Fe2AlB2 MAB phase / PBEsol / volume: 8.9 Å3/atom; vs experiment: volume 9.28 Å³/atom (diffraction)
B1 yttrium nitride / LDA / volume: 14.0 Å3/atom; vs experiment: volume 14.50 Å³/atom (diffraction)
PdNi2 (P6_3/mmc) / EAM (force field) / elastic stiffness coefficient c11: 174.7 GPa / elastic stiffness coefficient c12: 175.6 GPa / elastic stiffness coefficient c13: 55.53 GPa / elastic stiffness coefficient c33: 302.4 GPa / elastic stiffness coefficient c44: 3.48 GPa
copper peroxide (Fd-3m) / MACE-MPA-0 (machine-learned potential) / formation energy: -0.23 eV per atom
Ru2CuNi (Pmmm), biaxial ε∥ = +1.5%, (001) plane / LDA (VWN) / density of states within about 0.2 eV of the Fermi energy: 1.144 states/eV per atom / average electron speed at the Fermi level: 3.387 10⁵ m/s
Sn2GeSi (R3m) / RPBE / softest optical mode frequency at q = 0 (negative if unstable): 49.34 cm-1
Hg2ZnSe3 (C2) / PBE+D3(BJ) / mh* (harmonic average over directions): 0.650 m₀
ZrMo3Fe3Si6 (Cmm2), at a pressure of 15 GPa / PBE (remark: not the ground state) / volume: 13.4 Å3/atom